Computed values

Compound; Space group; System; Method; Remark; Result; observed
Bi₄P₂S₃; P3̄m1; -; LDA; -; "elastic stiffness constant C33 67.44 GPa; elastic stiffness constant C44 45.49 GPa; Poisson's ratio (Hill) 0.215"; -
RbKSc₂S₄ (rubidium potassium scandium sulfide); P6̄m2; -; PET-OMAD-S (machine-learned potential); -; lowest zone-centre optic mode frequency (negative when imaginary) 59.16 cm⁻¹; -
MgCd2Zn2O5; Imm2; -; r2SCAN; -; "theoretical density 5.684 g/cm3; average nearest-neighbour interatomic distance 2.022 angstrom; lattice constant a 3.338 angstrom; unit-cell parameter b 3.345 angstrom; c lattice constant 24.06 angstrom; O-site bond length averaged over the 4 nearest neighbours 2.063 angstrom"; -
Cu₂AlGaSe₂Te₂; C2; -; PET-OMAD-S (machine-learned potential); -; "isotropic aggregate V_S 2.133 km/s; elastic Debye temperature θ_D 246.2 K"; -
La₂P (lanthanum phosphide); Pnnm; -; PBEsol; without LO-TO splitting; highest-frequency Γ mode without LO–TO splitting 278 cm⁻¹; -
post-perovskite magnesium metagermanate; -; biaxially strained by +1% in the (010) plane; PET-MAD-S 1.6+D3(BJ) (machine-learned potential); -; "strain energy per atom 2.600 meV per atom; mean in-plane stress σ_∥ (positive = tensile) 4.606 GPa"; -
PbAl₂ZrO₆ (lead aluminum zirconium oxide); P3̄m1; -; r2SCAN; -; "lattice constant a 3.458 angstrom; c lattice constant 11.79 angstrom; theoretical density 6.096 g/cm3; average nearest-neighbour interatomic distance 1.928 angstrom"; -
Ga₅P₂AsBi₂; C2; -; HSE06; -; volume per atom 24.9 Å3/atom; -
Pb2Ti3O8; C2/m; +0.5% biaxial strain in the (010) plane; r2SCAN+rVV10; -; calculated band gap 2.04 eV; -
Cu₃O (copper oxide); P3̄1m; pressure: 12 GPa; HISS; -; lowest zone-centre optic mode frequency (negative when imaginary) 111.8 cm⁻¹; -
intermetallic Mn₂OsAl₃; P4/mmm; -; PBEsol; -; "elastic stiffness constant C13 152.0 GPa; elastic stiffness constant C33 215.7 GPa; elastic stiffness constant C44 109.3 GPa; maximum local spin moment 2.071 μ_B; Poisson's ratio (Hill) 0.316; v_L (polycrystal) 5.672 km/s"; -
HfAg5; P4/mmm; +1% biaxial strain in the (001) plane; PBEsol; without LO-TO splitting; highest-frequency Γ mode without LO–TO splitting 174 cm⁻¹; -
cooperite (platinum(II) sulfide); -; pressure: 9 GPa; PBEsol; -; volume per atom 17.3 Å3/atom; PtS (P42/mmc) at ambient pressure: volume = 18.36 Å³/atom (diffraction)
intermetallic V₃TiRh₂; P4mm; -; LDA; -; enthalpy of formation -0.34 eV atom⁻¹; -
AlB2N3; Cm; -3% uniaxial strain along [100]; rev-vdW-DF2; -; calculated minimum vertical band gap 3.356 eV; -
SrPdP (strontium palladium phosphide); I4₁md; -1.5% [100] uniaxial strain, lateral dimensions fixed; HSE12; -; calculated band gap 0.00 eV; -